DFT results

crystal	space group	case	theory	remark	highest Γ-point phonon frequency [cm^-1]	lab value
C2F6O3	P-1	at 4.5 GPa	HSE06+D3(BJ)	without LO-TO splitting	1347	-
PbSH2	Cm	-	rev-vdW-DF2	without LO-TO splitting	4211	-
SrGaP	P3m1	-	PBEsol	without LO-TO splitting	259	-
Rb2CdGeS4	I-4	-	HSE06	without LO-TO splitting	387	-
BaCu4P2	R-3m	-	MACE-MPA-0 (machine-learned potential)	without LO-TO splitting	265	-
HfLu2Au	P4/mmm	-	HSE06	without LO-TO splitting	108	-
Al2NP	P3m1	-	PET-MAD-S 1.6 (machine-learned potential)	without LO-TO splitting	766	-
Zr3Nb2MoN6	P3m1	-	PBEsol	without LO-TO splitting	646	-
H4GeNCl3	R3	at 1 GPa	MACE-MPA-0+D3(BJ) (machine-learned potential)	without LO-TO splitting	3276	-
ordered GaP0.5Sb0.5	R3m	on the lattice of In2PSb	r2SCAN	without LO-TO splitting	281	-
HfTiNbAu	P4mm	-	HSE06	without LO-TO splitting	238	-
BaRhAl4Si2	P4/mmm	-	PBEsol	without LO-TO splitting	405	-
skippenite (Bi2Se2Te)	R-3m	+1.5% biaxial strain in the (0001) plane, other dimensions held	PET-OMat-S+D3(BJ) (machine-learned potential)	without LO-TO splitting	156	unstrained Bi2Se2Te (rhombohedral tetradymite-type, R-3m): highest zone-centre phonon 159 cm⁻¹ (300 K, polarised micro-Raman)
magnesium sesquicarbide	C2/m	+3.6% uniaxial strain along [001]	PBEsol	without LO-TO splitting	1716	-
Cu2HgPbS4	I-42m	at 1 GPa	HSE06	without LO-TO splitting	324	-
manganese disulfide	P-3m1	-	LDA	doubtful; without LO-TO splitting	359	MnS2 (pyrite, Pa-3): highest zone-centre phonon 480 cm⁻¹ (powder, Raman scattering in diamond anvil cell)